DFT results

When wurtzite aluminum antimonide in P6₃mc ((0001) plane strained biaxially by +2.25%) is calculated with LDA (remark: doubtful), the static permittivity is 13. Experimentally, unstrained AlSb (F-43m) has a static permittivity of 12.04. We ran PBE+D3(BJ) on ordered ScTe₀.₅Se₀.₅ in P3m1 ((0001) plane strained biaxially by -1.6%) and found that its energy relative to the unstrained cell is 3.804 meV/atom and its mean in-plane stress, positive in tension is -1.592 GPa.